Simulation summary

Task: estimate the SevenNet-l3i5 (machine-learned potential) result for Ba₂TiRuO₆ in No. 225 (initial space group: Fm-3m).
Answer: volume 13.2 Å^3/atom

Q: What does LDA give for a 2D form of BiSbIBr₅ (in-plane strain: +1.5%, biaxial) (remark: doubtful)?
A: The E_vac − E_VBM is 7.09 eV.

Task: estimate the PBE result for Co₃NiSi₈ in No. 166 (under uniaxial strain of -3% in the [11̄00] direction).
Answer: lattice parameter a 3.720 Å, c-axis lattice parameter 37.57 Å, density ρ 4.990 g/cm³, ⟨dNN⟩ 2.293 Å, minimum first-shell distance around Co 2.279 Å and maximum first-shell bond length around cobalt 2.341 Å

Task: estimate the PBEsol result for Ag₃CuNi₂Sn₂ in No. 6 (under uniaxial strain of +1% in the [001] direction).
Answer: volume 15.5 Å^3/atom

Task: estimate the SevenNet-l3i5 (machine-learned potential) result for Bi₂RuFeO₆ in No. 146 (under uniaxial strain of -3% in the [0001] direction).
Answer: volume 12.6 Å^3/atom

Task: estimate the SevenNet-l3i5 (machine-learned potential) result for Ba₃HfTi₂O₉ in No. 25.
Answer: softest optical mode frequency at q = 0 (negative if unstable) -235.4 cm-1

Task: estimate the r²SCAN+rVV10 result for a 2D form of SnSSe.
Answer: electron affinity 5.17 eV

Q: What does PET-OMAD-S (machine-learned potential) give for NiAs-type PtSb in No. 194?
A: The volume is 20.6 Å^3/atom.
When PtSb (P63/mmc) is measured, the volume is 20.20 Å³/atom (diffraction).

Task: estimate the PBE+D3(BJ) result for BiSb3SeTe5 in Cm (+0.8% biaxial strain in the (010) plane).
Answer: lattice parameter a 20.10 Å, lattice parameter b 4.238 Å, c-axis lattice parameter 7.443 Å, density ρ 6.816 g/cm³, ⟨dNN⟩ 2.979 Å and minimum first-shell distance around Sb 2.830 Å

Q: What does PBEsol give for AgCrSeTe in R3m (+1.5% biaxial strain in the (0001) plane)?
A: The lattice parameter a is 3.877 Å, the c-axis lattice parameter is 21.02 Å, the density ρ is 6.672 g/cm³, the ⟨dNN⟩ is 2.626 Å, the minimum first-shell distance around Ag is 2.653 Å and the maximum first-shell bond length around silver is 2.899 Å.

Task: estimate the PBEsol result for RuCuAl in No. 69.
Answer: volume 13.2 Å^3/atom

Q: What does LDA give for Ca₂BiTaO₆ in No. 87?
A: The me* is 0.68 m_e.

Task: estimate the PBEsol result for gallium niobate in No. 26 (shear strain of +2.25% between the [100] and [010] directions) (remark: doubtful).
Answer: me* 2.38 m_e

Q: What does PET-OMat-S (machine-learned potential) give for Pt₂Ni₂SiGe₃ in No. 6?
A: The bulk modulus B is 141 GPa.

Task: estimate the MACE-MPA-0 (machine-learned potential) result for MgCdZn4O6 in P3m1 (+1% uniaxial strain along [1-100]).
Answer: strain energy per atom 0.404 meV/atom and stress along the uniaxial loading direction (positive for tension) 0.994 GPa

Q: What does HSE06 give for ordered Sn₀.₁₂₅Si₀.₈₇₅ in No. 6 (fixed GeSi₇ cell)?
A: The calculated minimum direct band gap is 0.458 eV.

Q: What does PBE+D3(BJ) give for Al4SeS3 in P3m1?
A: The mh* (harmonic average over directions) is 0.566 m_e, the arithmetic mean of the Voigt and Reuss shear moduli is 20.44 GPa, the isotropic Young's modulus in the Voigt–Reuss–Hill (VRH) scheme is 51.06 GPa, the c11 is 106.9 GPa and the c12 is 28.39 GPa.

Q: What does PBEsol give for sodium manganese dioxide in No. 13 (biaxial ε∥ = -0.8%, (010) plane)?
A: The net magnetization is 0.00 μB per atom.

Task: estimate the PET-OMAD-S (machine-learned potential) result for t-zirconia (at p = 6 GPa).
Answer: volume 10.7 Å^3/atom
In experiments on ZrO2 (P42/nmc) at ambient pressure, the volume is 11.13 Å³/atom (diffraction).

Task: estimate the PBE result for Co₂AgAl in No. 187.
Answer: lattice parameter a 2.713 Å, c-axis lattice parameter 8.377 Å, density ρ 7.856 g/cm³ and ⟨dNN⟩ 2.527 Å

Task: estimate the r²SCAN+rVV10 result for Ge₂BiGaTe₅ in No. 156.
Answer: formation energy per atom -0.13 eV per atom

Q: What does PBEsol give for CuInW₂O₈ in No. 3 (under uniaxial strain of +1% in the [001] direction) (remark: doubtful)?
A: The average transverse strain is -0.394 %.

Task: estimate the MACE-MPA-0+D3(BJ) (machine-learned potential) result for CaAl₂HfO₆ in No. 123.
Answer: volume 9.8 Å^3/atom

Task: estimate the MACE-MPA-0 (machine-learned potential) result for PdAuSn₈ in No. 21 (+1.5% biaxial strain parallel to (001), zero out-of-plane strain).
Answer: strain energy per atom 4.013 meV/atom and mean in-plane stress σ∥ (positive = tensile) 1.615 GPa